Calculated properties

At the optB88-vdW level, WMoS2Te2 in P-6m2 shows a volume of 22.4 A^3/atom.
Experimentally, unstrained AlYO3 (P63/mmc) has a volume of 12.34 Å³/atom (diffraction). According to PET-OMat-S (machine-learned potential), trigonal AlYO<sub>3</sub> in P3m1, no. 156 (+2% equibiaxial strain in (0001)) has a volume of 12.7 A^3/atom.
At the MACE-MPA-0 (machine-learned potential) level, orthorhombic SrPbY<sub>4</sub>O<sub>8</sub> in Amm2, no. 38 shows a volume of 15.6 A^3/atom.
At the PBE+D3(BJ) level, monoclinic HfSnP<sub>2</sub>Br<sub>2</sub> in Pm, no. 6 shows a volume of 24.6 A^3/atom.
In the lab, unstrained Li8SnO6 (R-3) shows a volume of 8.77 Å³/atom (diffraction). At the rigid-ion Morse (force field) level, rhombohedral octalithium stannate (Li<sub>8</sub>SnO<sub>6</sub>) in R-3, no. 148 (+1% equibiaxial strain in (10-10)) shows a volume of 9.0 A^3/atom.
At the PET-MAD-S 1.6 (machine-learned potential) level, monoclinic GeSi<sub>9</sub> in Cm, no. 8 ([010] axis strained uniaxially by -1%) shows a volume of 20.3 A^3/atom.
According to GGA-PBEsol, tetragonal hafnium titanate (HfTiO<sub>4</sub>) in P4/nbm, no. 125 (-0.8% equibiaxial strain in (001)) has a volume of 10.1 A^3/atom.
Experimentally, CdS (F-43m) has a volume of 24.81 Å³/atom (diffraction). According to r2SCAN+D3(BJ), hexagonal cadmium sulfide (CdS) in P6<sub>3</sub>mc, no. 186 has a volume of 25.0 A^3/atom.